Calculated properties

[SevenNet-0 (machine-learned potential)] trigonal NbLiO3, +0.8% uniaxial strain along [11-20] (remark: without LO-TO splitting): highest zone-center phonon = 837 cm⁻¹; vs experiment: unstrained NbLiO3 (R-3): highest zone-centre phonon 738 cm⁻¹ (powder, Raman scattering)